{"compound": "AuRbI₄O₁₂", "space_group": "C2", "method": "DFT-PBEsol", "a-axis lattice constant [Å]": 13.43, "lattice parameter b [Å]": 5.637, "cell parameter along the c axis [Å]": 8.105, "experiment": "a = 13.538, b = 5.474, c = 8.394 Å (single crystal, 293 K, single-crystal X-ray diffraction, on the paper's own axes)"}